Calculated properties

* Pd3Rh (Pm-3m): revPBE (remark: doubtful: it includes the strain energy of another functional's geometry) energy of mixing from Pd and Rh in the Fm-3m structure 77.53 meV/atom
* SrAl2Si2 (P-3m1): DFT-LDA theoretical band gap 0.00 eV
* HfSiC2 (R3m): HSE06@PBE theoretical band gap 2.09 eV
* RuCuTi2 (P4/mmm): PBE+D2 density of states within about 0.2 eV of the Fermi level 0.953 states/eV per atom, mean Fermi velocity 2.700 10⁵ m/s
* NiRu (P4/mmm): r2SCAN meta-GGA volume 12.0 Å³/atom
* CaC2-type strontium carbide, +1% uniaxial deformation along [110]: r2SCAN meta-GGA lattice constant a 4.121 Å, lattice constant c 6.808 Å, density 3.207 g/cm³, mean distance to the nearest neighbour 1.762 Å, shortest distance from Sr to its first shell of neighbours 2.776 Å, longest distance from Sr to its first shell of neighbours 2.998 Å; vs lab value: unstrained SrC2 (I4/mmm): density 3.26 g/cm³ (X-ray density); unstrained SrC2 (tetragonal, I4/mmm): a = 4.11, c = 6.68 Å
* α-lithium aluminate (R-3m): r2SCAN meta-GGA theoretical smallest direct gap 7.557 eV
* scheelite-type BaMoO4 (I41/a), at 12 GPa: HSE06@PBE theoretical smallest direct gap 5.790 eV; vs lab value: BaMoO4 (scheelite, I41/a) at ambient pressure: optical gap 4.3 eV (powder, solid-state synthesis at 900 C, crystallite size 154 nm, UV-Vis absorption)
* NbTi3N4 (P4/mmm): GFN1-xTB (tight binding) (remark: without LO-TO splitting) highest zone-center phonon frequency 458 cm-1
* tetragonal BaO2 (I4/mmm), at 10 GPa: DFT (PBEsol) (remark: without LO-TO splitting) highest zone-center phonon frequency 949 cm-1; vs lab value: BaO2 (I4/mmm) at ambient pressure: highest zone-centre phonon 843 cm⁻¹ (powder, Raman)
* B4 magnesium selenide: DFT (PBE) theoretical smallest direct gap 2.573 eV; vs lab value: MgSe (zincblende, F-43m): band gap 4.0 eV
* MgCdSe2 (R-3m): PW91 volume 22.4 Å³/atom